Computed values

F$_{3}$Rb in I4/mcm by PBE0 -> atomic volume 18.7 Å3/atom
Ba$_{2}$HgO$_{6}$W in I4/m by HSE06 hybrid DFT -> atomic volume 15.0 Å3/atom
As$_{4}$Ba$_{3}$Hg$_{2}$ in C2/m by DFT (PBE) -> atomic volume 30.5 Å3/atom
Cu$_{3}$FeS$_{4}$ in P3m1 by DFT (PBE) -> atomic volume 17.3 Å3/atom
Mg3PoSe2 in Cmc21 by r²SCAN+rVV10 -> atomic volume 29.2 Å3/atom
K3NiO2 in I4/mmm by r2SCAN meta-GGA -> atomic volume 21.1 Å3/atom [lab value: K3NiO2 (P41212): volume = 21.34 Å³/atom (diffraction)]
Br$_{2}$IW in Cmcm by r²SCAN+U -> atomic volume 35.8 Å3/atom
Cl$_{5}$CsLi$_{4}$ in F$\bar{4}$3m by DFT (PBE) -> atomic volume 25.9 Å3/atom
Ni5ZnP in P4/mmm by r2SCAN meta-GGA -> atomic volume 11.2 Å3/atom
AlNaS$_{4}$Si in I$\bar{4}$ by DFT (PBE) -> atomic volume 23.4 Å3/atom
Co$_{3}$CrH$_{4}$O$_{8}$ in P2$_{1}$2$_{1}$2$_{1}$ by r2SCAN meta-GGA -> atomic volume 7.0 Å3/atom
Lu$_{2}$O$_{4}$Pb in Cmcm by DFT (PBE) -> atomic volume 14.9 Å3/atom
N$_{12}$P$_{5}$Sr$_{9}$ in C2/m by HSE06 hybrid DFT -> atomic volume 16.0 Å3/atom
Fe$_{5}$Sb$_{4}$Ti$_{4}$ in P$\bar{4}$3m by r2SCAN meta-GGA -> atomic volume 16.6 Å3/atom
As$_{4}$CeMg$_{5}$ in P$\bar{3}$m1 by r2SCAN meta-GGA -> atomic volume 22.4 Å3/atom
Bi$_{2}$ClRhS$_{4}$ in C2/m by r²SCAN+rVV10 -> atomic volume 22.1 Å3/atom
NaFeSe2 in I-42d by r2SCAN meta-GGA -> atomic volume 26.5 Å3/atom
BiPbTi$_{6}$ in Pm$\bar{3}$ by r2SCAN meta-GGA -> atomic volume 18.8 Å3/atom
KNaS in Pnma by r²SCAN+rVV10 -> atomic volume 24.5 Å3/atom
Sr-åkermanite (strontium magnesium disilicate) in P$\bar{4}$2$_{1}$m by r2SCAN meta-GGA -> atomic volume 13.8 Å3/atom [lab value: volume = 13.81 Å³/atom (293 K, diffraction)]
AgF$_{4}$Na$_{2}$ in P2$_{1}$/c by r2SCAN meta-GGA -> atomic volume 14.5 Å3/atom
NaO$_{6}$W$_{2}$ in I4mm by r²SCAN+U -> atomic volume 13.4 Å3/atom
FeHMn$_{3}$O$_{8}$ in Cm by r2SCAN meta-GGA -> atomic volume 8.8 Å3/atom
Li2IrGa in R-3m by r2SCAN meta-GGA -> atomic volume 13.3 Å3/atom [lab value: Li2IrGa (Fm-3m): volume = 13.77 Å³/atom (diffraction)]
Ca3Ti2Ir2O12 in P1 by r²SCAN+rVV10 -> atomic volume 11.5 Å3/atom
NH3Se2Br2 in P-1 by r²SCAN+D4 -> atomic volume 18.3 Å3/atom
Au$_{2}$Cs$_{3}$N$_{12}$Rb$_{3}$ in P2/m by r²SCAN+rVV10 -> atomic volume 23.0 Å3/atom
potassium metaborate in I$\bar{4}$2d by r2SCAN meta-GGA -> atomic volume 10.0 Å3/atom [lab value: KBO2 (R-3c): volume = 14.37 Å³/atom (diffraction)]
sodium gadolinium fluoride in P3 by r2SCAN meta-GGA -> atomic volume 12.5 Å3/atom
inverse spinel zinc orthostannate in Imma by r2SCAN meta-GGA -> atomic volume 11.6 Å3/atom
AsAuSi in Cc by r²SCAN+rVV10 -> atomic volume 20.2 Å3/atom
S$_{2}$SeY$_{2}$ in Immm by r2SCAN meta-GGA -> atomic volume 27.7 Å3/atom